With PBE, we obtain for orthorhombic TiZrPb₂O₆ [#38] a computed direct band gap of 2.880 eV.
As measured, KI (Fm-3m) has a volume of 44.09 Å³/atom (diffraction). With PBE, we obtain for rock-salt KI a mean atomic volume of 46 Å³ per atom.
Calculations on hexagonal AlGaIn₂O₆ [#187] (under +1.5% shear between [0001] and [11-20]) with PBE (remark: doubtful) yield a hole effective mass (harmonic mean over directions) of 1.924 m₀.
Calculations on Ru3IrO8 [Cmmm] with PBE yield a lowest zone-center optical phonon frequency (negative if imaginary) of 186.4 cm-1.
With PBE+D3(BJ), we obtain for As3Sb [Pm] (at 2 GPa) (remark: without LO-TO splitting) a top zone-centre optical mode of 211 cm-1.
Calculations on B1 ScSb (fixed ScBi cell) with PBE (remark: without LO-TO splitting) yield a top zone-centre optical mode of 176 cm-1.
As measured, Si3N4 (amorphous) has an electron mass of 0.5 m_e (film, approximate value). Calculations on spinel Si₃N₄ with r²SCAN+D3(BJ) yield a me* of 0.38 m₀.
With PBEsol, we obtain for GeSi2O6 [C222] (+3% uniaxial strain along [001], other dimensions held) a me* of 0.53 m₀.
With r2SCAN, we obtain for orthorhombic Ca₂Ge [#62] (ε_biax = -1% in the (001) plane) a strain energy of 1.440 meV/atom and a mean in-plane stress (negative in compression) of -0.729 GPa.
With WC, we obtain for tetragonal NbTiCN [#123] a lowest zone-center optical phonon frequency (negative if imaginary) of 235.9 cm-1.
Calculations on cubic Hg₃Zr [#221] (fixed ZrIr₃ cell) with PW91 yield a N(E) within ~0.2 eV of EF of 0.677 states/eV per atom and an average Fermi velocity of 4.026 10⁵ m/s.
Calculations on orthorhombic Al₃Co₂NbTi₂ [#25] (uniaxial strain ε = -1.2% along [100]) with PBE yield a maximum first-shell Nb–neighbour separation r_max of 2.841 Å and a mean strain normal to the load axis of 0.453 %.
Calculations on tetragonal NbHfN₂ [#123] with PBEsol (remark: without LO-TO splitting) yield a top zone-centre optical mode of 521 cm-1.
With rev-vdW-DF2, we obtain for tetragonal Ge₄Se₃Te [#99] a lowest zone-center optical phonon frequency (negative if imaginary) of -62.50 cm-1.
Measurements on YN (Fm-3m) find a band gap of 1.5 eV. With r2SCAN, we obtain for hexagonal YN [#187] a computed electronic band gap of 0.3 eV.
With MACE-MPA-0 (machine-learned potential), we obtain for tetragonal PbHfBa₂O₆ [#123] an isotropic shear modulus μ (Hill approximation) of 71.14 GPa, an E_VRH of 179.8 GPa, a C11 of 237.8 GPa, a C12 of 72.37 GPa, a C13 of 72.28 GPa and a C33 of 233.3 GPa.